Computed values

According to HSE06 hybrid DFT, Eu2SnTiO6 (P4/mmm) has a net magnetization of 1.40 μB per atom.

At the DFT (PBEsol) level, InGaBP3 (P3m1) (remark: doubtful: the gap is so narrow that the bands may be crossed or inverted) shows a calculated smallest direct gap of 0.102 eV.

At the GFN1-xTB (tight binding) level, hexagonal PbTe (P63/mmc, No. 194) (-1.5% equibiaxial strain in (0001)) (remark: without LO-TO splitting) shows a highest phonon wavenumber at q = 0 (without LO–TO splitting) of 165 1/cm. As measured, unstrained PbTe (rock salt, Fm-3m) has a highest zone-centre phonon of 18 cm⁻¹ (5 K, optical spectroscopy).

At the PBE+SOC level, umangite (Cu3Se2) shows an electronic density of states near the Fermi level (within about 0.2 eV) of 0.838 states/eV per atom.

According to DFT (PBEsol), rhombohedral Ti2Si3C5 (R3m, No. 160) (+0.8% [1-100] uniaxial strain) has a calculated band-gap energy of 0.93 eV.

At the rSCAN level, rhombohedral Sb2B3N5 (R3m, No. 160) (keeping the In2B3N5 lattice) shows an electronic density of states near the Fermi level (within about 0.2 eV) of 0.179 states/eV per atom.

At the DFT (PBEsol) level, trigonal Li2ZrF6 shows an a-axis lattice constant of 4.973 Å, a unit cell dimension c of 4.637 Å, a crystal density of 3.663 g/cm3, an average nearest-neighbor distance ⟨d_NN⟩ of 2.018 Å, a min. F–1NN distance of 2.017 Å and a maximum distance from F to its first-shell neighbors of 2.018 Å. Experimentally, it has a = 4.98, c = 4.66 Å (diffraction).

According to DFT (PBEsol), a sheet of NbSnSe4 has an electron work function of 5.38 eV.